Compound, Space group, System, Method, Remark, K_0 [GPa], experimental value
CaPt₂, Fd3̄m, fixed CaAl₂ cell, PET-OMat-S (machine-learned potential), -, 73, -
K₆Te₄Zn, P6₃mc, -, PET-MAD-S 1.6 (machine-learned potential), -, 16, -
Pd₂Si₂Y, I4/mmm, fixed YNi₂Si₂ cell, DFT (PBEsol), -, 255, -
FeHfLiO₄, I4̄m2, -, SevenNet-0 (machine-learned potential), -, 132, -
ordered Si₀.₅Ge₀.₅, P3m1, -, PET-OMat-S (machine-learned potential), -, 72, -
AlGaSb₃Tl, P3m1, -, PET-MAD-S 1.6 (machine-learned potential), -, 46, -
Zr3Co3Ge2Si, P-62m, -, PET-OMat-S (machine-learned potential), -, 157, -
NiO, Fm-3m, -, PBE+U, not the ground state, 182, "bulk modulus = 192 GPa (low-pressure distorted rock salt, powder, 295 K, synchrotron XRD in diamond anvil cell)"
CoNiPt₂Si₄, Pm, -, MACE-MPA-0 (machine-learned potential), -, 184, -
GaIn₂P₃, P3m1, -, DFT (PBEsol), -, 71, -
face-centered cubic gold, -, -, DFT (PBE), -, 146, bulk modulus = 166 GPa (approximate)
GePt₂SiTi₂, P4̄m2, -, PET-OMAD-S (machine-learned potential), -, 164, -